r2SCAN predicts that SC16 GaAs (uniaxial strain ε = +1% along [001]) has a lowest optical phonon at the zone centre (negative if imaginary) of 71.25 cm⁻¹.

r2SCAN predicts that Ti3Sn in Cmcm has a density of 6.108 g/cm³, a mean distance to the nearest neighbour of 2.877 Å, a lattice constant a of 5.974 Å, a lattice constant b of 10.06 Å, a lattice constant c of 4.746 Å and a mean distance from the Sn site to its 12 nearest neighbours of 2.939 Å. Measurements on it find a = 5.87, b = 10.37, c = 4.76 Å (93 K, powder X-ray diffraction, on the paper's own axes). Measurements on Ti3Sn (P63/mmc) find a density of 6 g/cm³.

r2SCAN gives Ti2Ni3 in C2/m (cell parameters taken from Ti2Pt3) a density of states within about 0.2 eV of the Fermi level of 1.057 states/eV per atom.

rigid-ion Morse (force field) gives MgNi2O3 in C2/m a volume of 9.3 Å³/atom.

r2SCAN gives monoclinic NiP2 ((010) plane strained biaxially by -1.5%) a lattice constant a of 6.363 Å, a lattice constant b of 5.600 Å, a lattice constant c of 5.507 Å, a density of 4.676 g/cm³, a mean distance to the nearest neighbour of 2.170 Å and a shortest distance from P to its first shell of neighbours of 2.170 Å. When NiP2 (C2/c) is measured, a = 6.374, b = 5.616, c = 5.629 Å (single crystal, 100 K, single-crystal X-ray diffraction, on the paper's own axes). When unstrained NiP2 (C2/c) is measured, the density is 4.576 g/cm³ (x-ray).

PET-OMat-S (machine-learned potential) gives Sc4InGaN6 in C2/m (remark: without LO-TO splitting) a highest zone-center phonon of 609 cm-1.

r2SCAN predicts that Fe3Rh in Pm-3m (remark: not the ground state) has a magnetic moment of 2.49 μB/atom. In the lab, Fe0.75Rh0.25 (alloy) shows a saturation moment per atom of 2.39 μB (0 K).

HSE06 predicts that NiCuAg3 in Cm has a density of states within about 0.2 eV of the Fermi level of 0.297 states/eV per atom.

HISS predicts that KRbLaYTe3S in Pm has a bulk modulus of 30 GPa.

HISS+SOC gives PoO2 in Fm-3m ((001) plane strained biaxially by +3%) a volume of 13.8 Å³/atom. In experiments on unstrained PoO2 (Fm-3m), the volume is 14.93 Å³/atom (diffraction).

r2SCAN predicts that YIn4GaN6 in C2/m has an electron effective mass of 0.10 m_e.

HSEsol+SOC gives Pt3S2Se4 in P3m1 a computed band gap of 0.00 eV.

B1WC gives Mg2Ga2Se3Te2 in P-3m1 a computed smallest direct gap of 2.176 eV.

PET-OMAD-S+D3(BJ) (machine-learned potential) gives Cd3Zn2STe4 in R3m a formation energy of -0.35 eV/atom.

r2SCAN gives LN-type ZnTiO3 a static dielectric constant of 33.6. Experiment gives ZnTiO3 (ilmenite, R-3) a static permittivity of 19 (ceramic, microwave, 10 GHz).

LDA gives NaCsSeO4 in I-4 (remark: doubtful: it includes the strain energy of another functional's geometry) a formation energy of -1.54 eV/atom.

PBEsol predicts that Cd2Mg2STe3 in P3m1 has a hole mass (harmonic mean over directions) of 0.295 m_e, a shear modulus (Hill average) of 13.08 GPa, a Young's modulus (Hill average) of 35.48 GPa, an elastic constant C11 of 60.04 GPa and an elastic constant C12 of 33.69 GPa.

GAM gives Ni2AuAg in Fm-3m (cell parameters taken from Ni2AuSn) (remark: without LO-TO splitting) a highest zone-center phonon of 211 cm-1.

PBEsol+DMFT predicts that TiIrFeGe in I-4m2 has a largest lasting moment of a d shell in the paramagnet of 0.509 μB, a largest instantaneous moment of a d shell of 1.752 μB and a mass enhancement of the quasiparticles of 1.683.

HSE06 predicts that Li3H3I2ClBr3 in Cm (remark: doubtful: it includes the strain energy of another functional's geometry) has an energy of mixing from LiHClBr and LiHIBr in the Cm structure of 2.345 meV/atom.

TPSS gives Al3BN2P2 in P-4m2 ((001) plane strained biaxially by +0.8%) a volume of 13.1 Å³/atom.

HISS gives MgPb2SnS4 in P2/m (uniaxial strain ε = -1.2% along [100]) a volume of 23.6 Å³/atom.

HSE06 gives LiMgLaPd2 in I-4m2 (uniaxial strain ε = +1.6% along [100]) a computed band gap of 0.00 eV.

PBEsol gives LaYCu2In6 in Amm2 (remark: without LO-TO splitting) a highest zone-center phonon of 242 cm-1.

optB86b-vdW predicts that In2AuAlSb2P2 in P1 has an electron effective mass of 0.09 m_e.

PET-MAD-S 1.6 (machine-learned potential) predicts that BaLa2ZnSe5 in I4/mcm has a lowest optical phonon at the zone centre (negative if imaginary) of 44.58 cm⁻¹.

PBEsol gives FePbF6 in Fm-3m a density of states within about 0.2 eV of the Fermi level of 0.243 states/eV per atom, a spin polarisation near the Fermi level of 100 %, a shear modulus (Hill average) of 22.28 GPa, a Young's modulus (Hill average) of 58.83 GPa, a largest spin moment on one atom of 3.354 μB and a Poisson's ratio (Hill average) of 0.320.

LDA predicts that pyrite-type PtSb2 has a density of states within about 0.4 eV of the Fermi level of 0.179 states/eV per atom.

LDA gives Sc5Co4Ni in P4/mmm (uniaxial strain ε = +2.4% along [100]) a magnetic moment of 0.04 μB/atom.

PBEsol predicts that InScAl3N5 in R3m (uniaxial ε_[0001] = +2.4%, ε⊥ = 0) has a static dielectric constant of 11.1.

TM predicts that ZrTi2SSe5 in P3m1 (remark: doubtful: it includes the strain energy of another functional's geometry) has a formation energy of -1.27 eV/atom.

MACE-MPA-0 (machine-learned potential) predicts that MnRuSn4 in I422 has a highest zone-centre vibration of the computed cell of 184.1 cm⁻¹ and an energy of mixing from MnSn2 and RuSn2 in the I4/mcm structure of -30.77 meV/atom.